Compound & Symmetry & System & observed & Functional & Remark & Highest zone-center phonon frequency [cm-1] \\
\hline
ordered PdIn₀.₅Ga₀.₅ & P4/mmm, No. 123 & - & - & SevenNet-l3i5 (machine-learned potential) & without LO-TO splitting & 182 \\
Cd₃Sn₂STe₄ & R3m, No. 160 & - & - & HSE06 & without LO-TO splitting & 240 \\
Al₅P₂As₂Sb & Imm2, No. 44 & - & - & PBEsol & without LO-TO splitting & 420 \\
CaIn2Ga2 & P-3m1 & - & - & PBEsol & without LO-TO splitting & 193 \\
Sn4SiGe3 & P3m1 & - & - & PET-OMAD-S (machine-learned potential) & without LO-TO splitting & 344 \\
Au2GeSb & R3m & - & - & MACE-MPA-0 (machine-learned potential) & without LO-TO splitting & 120 \\
ZnK₄Sb₂ & R3̄m, No. 166 & -1% biaxial strain in the (10-10) plane & - & r2SCAN & without LO-TO splitting & 289 \\
AlAuHf & P6₃/mmc, No. 194 & on the lattice of NbAuAl & - & r2SCAN & without LO-TO splitting & 344 \\
GeCdSn₂SbAs₃ & Cm, No. 8 & - & - & PET-OMat-S (machine-learned potential) & without LO-TO splitting & 228 \\
TiBaAs₂ & P6₃/mmc, No. 194 & - & - & r2SCAN & without LO-TO splitting & 256 \\
delafossite CoPdO₂ & - & -0.8% biaxial strain in the (10-10) plane & unstrained CoPdO2 (delafossite, R-3m): highest zone-centre phonon 730 cm⁻¹ (single crystal) & PBEsol & without LO-TO splitting & 705 \\
Al₂Ni₃Ta & P4/mmm, No. 123 & - & - & SevenNet-0 (machine-learned potential) & without LO-TO splitting & 278 \\